Calculated properties

crystal	space group	system	experiment	method	theoretical E_g (direct) [eV]
ZnGeN2	I-42d	+1% biaxial strain in the (001) plane	unstrained ZnGeN2 (Pna21): band gap 3.4 eV (photoluminescence)	hybrid DFT (HSE06)	2.922
Al4 C4 Si1	P63mc	uniaxial ε_[11-20] = +2.25%, ε_⊥ = 0	unstrained Al4 C4 Si1 (hexagonal wurtzite-type Al4 C4 Si1, P63mc): smallest direct gap 3.2 eV (phase modulated spectroscopic ellipsometry)	r2SCAN+D3(BJ)-ATM	2.123
Ge2 Hf1 O8 Pb1	Cmmm	in the HfSnGe2O8 lattice	-	mBJ	2.816
lithium metazirconate	C2/c	-	smallest direct gap 5.5 eV (powder, UV-vis diffuse reflectance)	CAM-B3LYP	9.601
Ag2 Br2 Cl2 Hg1	C2	sheared by +2.25% between the [001] and [010] axes	-	DD-PBE0	3.303
Sr2GeO4	P21/m	-	-	MS-B86bl	4.046
CaCd2ZnSe4	R3m	at 4 GPa	-	DSH+SOC	2.316
CaHN	Pnma	-	-	hybrid DFT (HSE06)	3.483